Calculated properties

Calculations on ZrVCu2Pb4 (P4mm) with r2SCAN meta-GGA yield a net spin moment of 0.3 μ_B/atom. With HSE06 hybrid DFT, we obtain for tetragonal O6 Ru1 Sn1 Sr2 (P4/mmm) (remark: doubtful: the run may have ended in a false, metastable or unconverged electronic or spin state) a net spin moment of 0.0 μ_B/atom. With GGA-PBEsol, we obtain for orthorhombic Ag1 Al4 Mn3 (Pmmm) (at the lattice parameters of Mn₃CuAl₄) a net spin moment of 0.6 μ_B/atom. Calculations on cubic Cr3 Pd1 (Pm3̄n) (at the lattice parameters of V₃Pd) with r2SCAN+rVV10 yield a net spin moment of 1.0 μ_B/atom. Calculations on trigonal Ru1 Ti2 (P3̄m1) with DFT-LDA yield a net spin moment of 0.2 μ_B/atom. Calculations on Ni2Ag3 (I4/mmm) with r2SCAN meta-GGA yield a net spin moment of 0.2 μ_B/atom. Calculations on CrIr4Rh2Pd (P-4m2) with r2SCAN-L yield a net spin moment of 0.1 μ_B/atom. With HSE06 hybrid DFT, we obtain for monoclinic Ag2 Ni2 O6 Te1 (C2/m) a net spin moment of 0.4 μ_B/atom. Calculations on hexagonal Al1 Ga1 Np1 (P6/mmm) ((0001) in-plane biaxial strain of +1.2%) with optB86b-vdW yield a net spin moment of 1.2 μ_B/atom. With TM, we obtain for cubic Al1 Co7 (Fm3̄m) ((001) in-plane biaxial strain of +2.25%) a net spin moment of 1.3 μ_B/atom. Calculations on orthorhombic Al1 Fe14 Mn1 (Cmmm) (+1.5% axial strain in the [001] direction) with GGA-PBEsol yield a net spin moment of 1.9 μ_B/atom. Calculations on monoclinic Cr1 Pd2 Zn6 (C2/m) (at the lattice parameters of CrPd₂Au₆) with vdW-DF-C09 yield a net spin moment of 0.4 μ_B/atom. With HSE06+D3(BJ), we obtain for monoclinic C₂₆H₁₂Br₄FeO₂S₁₂ (C2/c) (biaxially strained by +2% in the (001) plane, cell otherwise fixed) a net spin moment of 0.1 μ_B/atom. With vdW-DF2, we obtain for monoclinic Se7 Te1 V2 Zr2 (Pm) (at the lattice parameters of Hf₂Zr₂Se₇Te) a net spin moment of 0.2 μ_B/atom. With HSEsol, we obtain for trigonal cesium hexachlorouranate(IV) (Cs₂UCl₆) (P3̄m1) a net spin moment of 0.2 μ_B/atom. Calculations on tetragonal Au1 Mn2 Ni2 (P4/mbm) with OFR2 yield a net spin moment of 1.6 μ_B/atom. With DFT-LDA, we obtain for trigonal Co3 Cr1 Sb4 (P3̄m1) (spiral magnetic structure, 120° turn angle) a net spin moment of 0.0 μ_B/atom. Calculations on NdZnIn3 (I4mm) with r2SCAN meta-GGA yield a net spin moment of 0.7 μ_B/atom. With HSE03, we obtain for GdPd2Si2 (I4/mmm) (-3% uniaxial strain along [001]) a net spin moment of 1.4 μ_B/atom. Calculations on hexagonal Mn1 N2 W1 (P6₃/mmc) with r2SCAN meta-GGA yield a net spin moment of 1.2 μ_B/atom. With HISS, we obtain for hexagonal In3 Mn2 Y3 (P6̄2m) a net spin moment of 1.1 μ_B/atom. Calculations on monoclinic chromium ditelluride (CrTe₂) (C2/m) (uud spin arrangement) with GGA-PBEsol yield a net spin moment of 0.3 μ_B/atom. When CrTe2 (P-3m1) is measured, the saturation moment per atom is 0.5667 μB. With DFT-LDA, we obtain for monoclinic cobalt metaborate (CoB₂O₄) (C2/c) (up-down-up-down spin configuration) a net spin moment of 0.0 μ_B/atom. Calculations on orthorhombic Au3 Pd4 V1 (Fmmm) ((001) in-plane biaxial strain of -2%) with GGA-PBEsol yield a net spin moment of 0.0 μ_B/atom.